- rhombohedral Sb (#166), +3.6% biaxial strain in the (0001) plane: DFT (PBE) E(ε) − E(0) 22.32 meV per atom, mean in-plane normal stress in the tension-positive convention 3.022 GPa
- O₄SnZn₂ (#55), +1% biaxial strain in the (001) plane, other dimensions held: HSE06@PBE computed band-gap energy 2.9 eV
- rutile NbO2 (P42/mnm): DFT (r2SCAN) volume 12 Å³ per atom; vs measured: NbO2 (I41/a): volume 11.72 Å³/atom (diffraction)
- NbSb₂Ta (#44): RPBE (remark: doubtful: it includes the strain energy of another functional's geometry) enthalpy of formation 0.0 eV per atom
- BiS₄V (#187): r2SCAN+rVV10 total magnetic moment per atom 0.2 μB per atom
- Sc3InN4 (Pm-3m): HSEsol computed minimum direct band gap 1.741 eV
- MgO₂Zn (#65), +1.6% biaxial strain in the (001) plane, other dimensions held: PET-OMAD-S (machine-learned potential) lowest optical-branch frequency at the BZ center (negative for an imaginary mode) 75.68 cm^-1
- Al₃GaN₄ (#156), +3% biaxial strain in the (0001) plane: MACE-MPA-0 (machine-learned potential) E(ε) − E(0) 24.55 meV per atom, mean in-plane normal stress in the tension-positive convention 11.59 GPa
- CdGeIn₂O₆ (#187), at 4 GPa: DFT (PBE) cell length a 3.509 Å, lattice parameter c 12.39 Å, D_calc 6.418 g/cm3, average nearest-neighbor distance 2.003 Å, shortest center-to-vertex distance in the Cd coordination polyhedron 2.026 Å, d_max from Cd to its first coordination shell 2.026 Å
- In₆O₁₂W (#148): CHGNet 0.3.0 (machine-learned potential) volume 13 Å³ per atom; vs measured: volume 12.19 Å³/atom (diffraction)
- BrCsGeI₂ (#47), +2% uniaxial strain along [100]: GLLB-SC (remark: doubtful) effective mass of electrons 0.25 m0
- Hf₂O₉Pb₃Zr (#99): rev-vdW-DF2 directionally averaged hole effective mass (harmonic mean) 0.599 m0